Computed values

HfZr2As2 (space group P4/mbm)
functional: DFT-r2SCAN
absorption cross section per unit volume of a small sphere in water from 400 to 700 nm: 15 μm²/μm³
absorption cross section per unit volume of a small sphere in water from 700 to 1350 nm: 5.3 μm²/μm³

tetragonal AgCu2Zr2 (space group P4/mbm, tetragonal)
functional: DFT-r2SCAN
unscreened Drude plasma energy: 3.32 eV
lowest principal unscreened plasma frequency: 2.79 eV
ħω of the lowest plasmon: 14.38 eV
total solar absorptance of an opaque surface: 46 %
daylight transmittance of a 10 nm film: 28 %
spectral width of the hyperbolic regime: 0.00 eV

tetragonal NbRu2Sn (space group I4/mmm, tetragonal), 99Ru Mössbauer spectroscopy
functional: DFT-r2SCAN
Ru Mössbauer shift δ (w.r.t. Ru metal): -0.49 mm/s
Ru Mössbauer quadrupole coupling constant e²qQ: -0.02 mm/s
zz component of the Ru electric-field-gradient tensor in its principal axis system: -0.27 ×10²¹ V/m²
asymmetry parameter η of the Ru EFG tensor: 0.00

monoclinic CsH3Zn (space group P2_1/c, monoclinic)
functional: DFT-r2SCAN
size of the Zn NMR quadrupolar coupling CQ: 31.2 MHz
max. NQR freq. (Zn): 8.64 MHz

SrPb2P2 (space group R-3m)
functional: r2SCAN + SOC
r2SCAN Eg w/ SOC: 0.08 eV

monoclinic Ag3Cl2CrF6 (space group C2/m, monoclinic)
functional: r2SCAN+U
size of the Cl NMR quadrupolar coupling CQ: 23.9 MHz
max. NQR freq. (Cl): 13.3 MHz

rhombohedral Au6BaGe3 (space group R3, rhombohedral)
functional: DFT-r2SCAN
atomic volume: 22.2 Å³/atom

Cs2PtCl3F (space group Amm2)
functional: r2SCAN+rVV10
distance between the nearest platinum and fluorine atoms: 2.03 Å
distance between the nearest platinum and chlorine atoms: 2.28 Å
distance between the nearest cesium and fluorine atoms: 3.06 Å

monoclinic Al2Au2Cu3 (space group C2/m, monoclinic)
functional: DFT-r2SCAN
3d orbital population per Cu atom (occupied states): 9.8
barycentre of the filled part of the Cu 3d band referenced to the Fermi energy: -3.05 eV
5d orbital population per Au atom (occupied states): 9.6
barycentre of the filled part of the Au 5d band referenced to the Fermi energy: -5.88 eV
3p orbital population per Al atom (occupied states): 2.5
barycentre of the filled part of the Al 3p band referenced to the Fermi energy: -4.62 eV

monoclinic FGaO6P2 (space group C2/c, monoclinic)
functional: DFT-r2SCAN
zz component of the F electric-field-gradient tensor in its principal axis system: 15.3 ×10²¹ V/m²
asymmetry parameter η of the F EFG tensor: 0.05

tetragonal CuGe2RhY (space group I-4m2, tetragonal)
functional: DFT-r2SCAN
ωp: 4.81 eV
root-mean-square Fermi velocity: 4.69 ×10⁵ m/s
resistivity–mean free path product (ρλ): 11.4 ×10⁻¹⁶ Ω m²
lowest plasma frequency ωp: 4.18 eV
largest intraband plasma frequency: 5.88 eV
ρλ product along the best axis: 8.29 ×10⁻¹⁶ Ω m²

monoclinic CoCuF6Sr (space group C2, monoclinic)
functional: r2SCAN+U
C11: 103 GPa
C12: 52.7 GPa
C13: 57.5 GPa
C22: 113 GPa
C23: 55.2 GPa
C33: 81.4 GPa

orthorhombic Al10O19Si2 (space group Cmc2_1, orthorhombic)
functional: DFT-r2SCAN
formation energy: -3.17 eV per atom

triclinic Cl12NpTl6 (space group P-1, triclinic)
functional: r2SCAN+U
energy above the convex hull: 43 meV/atom
density ρ: 4.89 g/cm³

CuHBS3O12 (space group P-1)
functional: r2SCAN+U
mean Cu Bader volume: 9.6 Å^3
mean H Bader volume: 1.3 Å^3
mean B Bader volume: 1.1 Å^3
mean S Bader volume: 3.5 Å^3
mean O Bader volume: 15.3 Å^3

K2MnU2S6 (space group C2/m)
functional: r2SCAN+rVV10
magnetic moment on the manganese atom: 4.38 μ_B
magnetic moment on the uranium atom: 1.96 μ_B

tetragonal Ag2BBaS4 (space group I-42m, tetragonal)
functional: DFT-r2SCAN
atomic volume: 20.6 Å³/atom

tetragonal Ca2Ge3Pt4Zr (space group P-4m2, tetragonal)
functional: DFT-r2SCAN
DOS(EF): 0.52 per eV per atom

tetragonal MgPdSr (space group P4/nmm, tetragonal)
functional: DFT-r2SCAN
R at λ = 450 nm: 49 %
R at λ = 550 nm: 62 %
R at λ = 633 nm: 70 %
R at λ = 650 nm: 71 %

monoclinic AtSbTe (space group C2/m, monoclinic)
functional: r2SCAN+rVV10
effective mass of holes in the b direction: 0.36 m_0
hole band mass in a direction inclined at 8° to [100]: 0.49 m_0
mh at 8° to the (001) plane normal: 2.6 m_0

monoclinic Pb2Se6Tl3U (space group C2/m, monoclinic)
functional: r2SCAN+rVV10
magnetic moment per atom: 0.00 Bohr magnetons per atom

tetragonal CaGe2P2 (space group P4_2mc, tetragonal)
functional: DFT-r2SCAN
slope of Eg versus pressure: -55.5 meV/GPa
calculated band gap volume deformation potential: 2.99 eV
calculated V(∂Eg^dir/∂V): 4.82 eV
bulk modulus: 53.9 GPa

CaAgAl (space group P-6m2)
functional: DFT-r2SCAN
mean Ca Bader volume: 14.4 Å^3
mean Ag Bader volume: 31.6 Å^3
mean Al Bader volume: 22.7 Å^3

monoclinic C8H20AuF6N4P (space group C2/m, monoclinic)
functional: r2SCAN+rVV10
atomic volume: 8.9 Å³/atom
experiment: volume 9.40 Å³/atom (90 K, diffraction)

Mo3B2 (space group P4/mbm)
functional: DFT-r2SCAN
unscreened Drude plasma energy: 5.77 eV
lowest principal unscreened plasma frequency: 5.11 eV
−ε′/ε″ (633 nm): 0.37
total solar absorptance of an opaque surface: 34 %
daylight transmittance of a 10 nm film: 22 %
spectral width of the hyperbolic regime: 0.00 eV

trigonal EuIO6Zn (space group P312, trigonal)
functional: DFT-r2SCAN
energy above the convex hull: 0.0 meV/atom
cohesion energy: 3.92 eV per atom
density ρ: 6.28 g/cm³
formation energy with SOC: -1.476 eV per atom

Ba2UO3N (space group Immm)
functional: DFT-r2SCAN
electron mass parallel to the b-axis: 0.86 m_0
conduction-band effective mass along a: 0.93 m_0
conduction-band effective mass along c: 1.1 m_0

rhombohedral Br8Mg3Sr (space group R-3m, rhombohedral)
functional: r2SCAN+rVV10
conduction-band effective mass: 0.33 m_0

V3Mo2Fe (space group P4/mmm)
functional: DFT-r2SCAN
spectral width of the hyperbolic regime: 0.00 eV
average interband ε₂ between 800 and 2500 nm: 66

rhombohedral NaPaS6Y2 (space group R3, rhombohedral)
functional: r2SCAN+rVV10
electron DOS mass mde: 20 m_0
conduction band effective density of states Nc at room temperature: 2.2e+21 cm^-3
E_CB2 − E_CB1: 0.16 eV
mh*: 4.8 m_0
hole density-of-states effective mass: 14 m_0
effective density of states at the valence band edge at room temperature: 1.3e+21 cm^-3

Mg3NiIn3Ge2 (space group P-62m)
functional: DFT-r2SCAN
incompressibility: 67 GPa

orthorhombic molybdenum nickel boride (space group Immm, orthorhombic)
functional: DFT-r2SCAN
DOS(EF): 0.35 per eV per atom